1. chalcopyrite zinc silicon diphosphide (I-42d): DFT (r2SCAN) theoretical Eg 1.6 eV; vs experimental value: band gap = 2.13 eV (chalcopyrite, 300 K, pseudodirect, undoped)
2. half-Heusler BiNiY: hybrid DFT (HSE06) theoretical Eg 0.3 eV
3. perovskite RuYO3: DFT (r2SCAN) theoretical Eg 0.3 eV; vs experimental value: band gap = 0.07 eV (temperature dependence of resistivity)
4. Sc2GeS (R-3m): hybrid DFT (HSE06) theoretical Eg 0.0 eV